Calculated properties

compound & space group & system & theory & result & observed \\
\hline
alpha-NaOH & Cmcm & -0.5% [100] uniaxial strain & DFT-PBE & lattice parameter a 3.419 Å; lattice parameter b 11.62 Å; c-axis lattice parameter 3.426 Å; density 1.952 g/cm^3; mean nearest-neighbour distance 1.426 Å; minimum first-shell distance around Na 2.337 Å & NaOH (alpha, orthorhombic, Cmcm): a = 3.404 Å (300 K, Cmcm setting, synchrotron powder X-ray diffraction, on the paper's own axes); unstrained NaOH (Cmcm): density 2.03 g/cm³ \\
W$_{5}$Ti$_{2}$ & Fmmm & +1% [100] uniaxial strain & DFT-PBE & density of states N(E) averaged over approximately E$_{F}$ ± 0.2 eV 0.845 states/eV per atom & - \\